Calculated properties

| crystal | space group | case | method | remark | result | experiment |
|---|---|---|---|---|---|---|
| Sc2B3As5 | Fmm2 | at 0.5 GPa | LDA | - | average volume per atom 15 Å^3/atom | - |
| AlGaO6Sc2 | R3, rhombohedral | on the lattice of In2GaAlO6 | SevenNet-0+D3(BJ) (machine-learned potential) | - | C44 70.05 GPa; Poisson's ratio ν_H in the Hill approximation 0.288; polycrystalline longitudinal elastic wave velocity v_l 7.867 km/s; polycrystalline transverse sound velocity 4.294 km/s; θ_D from the mean sound velocity 639.9 K | - |
| Al2GaInO6 | R3, rhombohedral | +3% uniaxial strain along [11-20], other dimensions held | optB88-vdW | - | conduction-band effective mass 0.28 mₑ | - |
| Cl3Hf | P63/mcm, hexagonal | - | rev-vdW-DF2 | - | ρ 4.632 g/cm³; average nearest-neighbor distance ⟨d_NN⟩ 2.518 Å; lattice parameter a 6.297 Å; c-axis lattice parameter 5.947 Å; smallest separation between any hafnium atom and another atom 2.518 Å | - |
| KLaHfO4 | P4/nmm | - | HSE06 | - | calculated energy gap 5.1 eV | - |
| Al3Co | P4/mmm, tetragonal | - | PBEsol | - | ΔH_f -0.2 eV/atom | Al3Co (phase not stated): formation enthalpy -36.4 kcal/mol (298 K) |
| IrRe3 | I4/mmm, tetragonal | +1% biaxial strain in the (001) plane | PBEsol | - | D(E) averaged from about 0.2 eV below to about 0.2 eV above E_F 0.765 states/eV per atom; avg. Fermi velocity v_F 5.602 10⁵ m/s; elastic strain energy 6.102 meV per atom; average in-plane stress (tensile positive) 6.521 GPa | - |
| BaCdF4 | P4/mmm, tetragonal | - | PBE | - | calculated lowest direct bandgap 3.957 eV | - |
| FeHSe2 | Pnnm, orthorhombic | +1% biaxial strain in the (001) plane | PBE | - | longest Fe bond length in the first coordination shell 2.466 Å; strain along the (001) plane normal -0.589 % | - |
| W2MoSi6 | C222 | +2.4% biaxial strain in the (001) plane | PBE | - | longest W bond length in the first coordination shell 2.751 Å; strain along the (001) plane normal -1.476 % | - |
| tetragonal BaTiO3 | P4mm | -3% uniaxial strain along [001] | SevenNet-0 (machine-learned potential) | - | elastic strain energy 2.071 meV per atom; longitudinal stress in uniaxial tension (+) or compression (−) -1.703 GPa | - |
| AsGaInSb | P3m1, trigonal | -0.8% biaxial strain in the (10-10) plane | PBE+D3(BJ) | - | D(E) averaged from about 0.2 eV below to about 0.2 eV above E_F 0.090 states/eV per atom | - |
| Cl6MoV | P-31m, trigonal | -2% biaxial strain in the (10-10) plane | rVV10 | - | c-axis lattice parameter 5.724 Å; ρ 3.260 g/cm³; average nearest-neighbor distance ⟨d_NN⟩ 2.400 Å; d_min(V–first shell) 2.391 Å; longest V bond length in the first coordination shell 2.399 Å; strain along the (10-10) plane normal 1.130 % | - |
| HfO6RuSr2 | I4/m, tetragonal | - | revTPSS | - | calculated energy gap 0.0 eV | - |
| MgZnO2 | Pmm2 | - | PET-MAD-S 1.6 (machine-learned potential) | - | bulk elastic modulus 134 GPa | - |
| AlAs6Ga5 | R3, rhombohedral | +2.4% biaxial strain in the (0001) plane | PBEsol | - | average volume per atom 24 Å^3/atom | - |
| C3Mo2Ta | P-6m2, hexagonal | - | PBE | - | lattice parameter a 2.958 Å; c-axis lattice parameter 17.08 Å; ρ 10.49 g/cm³; average nearest-neighbor distance ⟨d_NN⟩ 2.204 Å | - |
| wurtzite MgS | - | started as Cmc21 | MACE-MPA-0 (machine-learned potential) | - | θ_D from the mean sound velocity 362.2 K | - |
| MoN2W | Pmc21, orthorhombic | - | LAK | doubtful: it includes the strain energy of another functional's geometry | ΔH_f -0.3 eV/atom | - |
| chalcopyrite CdGeP2 | I-42d, tetragonal | +1.5% uniaxial strain along [100], other dimensions held | PET-MAD-S 1.6+D3(BJ) (machine-learned potential) | - | elastic strain energy 1.622 meV per atom; longitudinal stress in uniaxial tension (+) or compression (−) 1.574 GPa | - |
| GaB5N4P2 | P3m1 | - | PBE+D3(BJ) | - | ΔH_f -0.1 eV/atom | - |
| Cs2Se3 | Cmc21, orthorhombic | - | PET-OMat-S (machine-learned potential) | - | average volume per atom 41 Å^3/atom | volume 37.86 Å³/atom (diffraction) |
| PdSn | Pnma, orthorhombic | -2% biaxial strain in the (100) plane | r²SCAN | - | average volume per atom 19 Å^3/atom | unstrained PdSn (Pnma): volume 18.74 Å³/atom (diffraction) |
| TiCo2Al | P4/mmm | - | PW91 | - | D(E) averaged from about 0.2 eV below to about 0.2 eV above E_F 0.657 states/eV per atom; avg. Fermi velocity v_F 2.738 10⁵ m/s | - |